DFT results

According to r²SCAN, NbPdSi (P-62m) has a volume of 15.1 Å³/atom.
According to HSE, Cs₂SeTeS (Cc) has a volume of 42.4 Å³/atom.
At the PET-OMat-S (machine-learned potential) level, Mn₂Ni₃Cu₃ (R32) shows a volume of 12.1 Å³/atom.
At the r²SCAN level, TiV₃ (Cmcm) shows a volume of 14.2 Å³/atom.
At the GGA-PBEsol level, SnGe₄C (Cm) shows a volume of 20.2 Å³/atom.
At the GGA-PBEsol level, NiPdSn₈ (C222) shows a volume of 22.9 Å³/atom.
At the r²SCAN level, C14 Laves phase BaMg₂ shows a volume of 33.8 Å³/atom. Measurements on it find a volume of 34.04 Å³/atom (293 K, diffraction).
At the GGA-PBEsol level, FeCoPtNi (R3m) shows a volume of 12.1 Å³/atom.
According to DFT-LDA, SbAsP₆ (R3) has a volume of 20.1 Å³/atom.
According to r²SCAN, Ti3PdNi2 (P4/mmm) has a volume of 14.0 Å³/atom.
At the PET-OMat-S (machine-learned potential) level, ThCr2Si2-type TbFe₂Ge₂ shows a volume of 16.2 Å³/atom.
According to HISS+SOC, CaPd2Au4 (I4/mmm) has a volume of 18.5 Å³/atom.